When As1 O4 P1 (Pnma) is measured, the volume is 12.71 Å³/atom (diffraction). SevenNet-0+D3(BJ) (machine-learned potential) predicts that As1 O4 P1 (Pnma, no. 62) has a volume of 13.0 Å³/atom.
PBEsol gives a neutral Ga-site vacancy (V_Ga) (site 1 of 3) in ordered In₀.₅Ga₀.₅N (Cm, no. 8) (36 atoms/cell) a net spin moment of the cell of 2.925 μB and a largest spin moment on one atom of 0.431 μB.
MACE-MPA-0 (machine-learned potential) predicts that a neutral Y vacancy in YSc2InN4 (I-4m2) (32-atom cell, from the pure elements) has a formation energy of 7.47 eV.
LDA predicts that Mo1 N2 Ti3 (Imm2, no. 44) has a density of states within about 0.2 eV of the Fermi level of 0.662 states/eV per atom.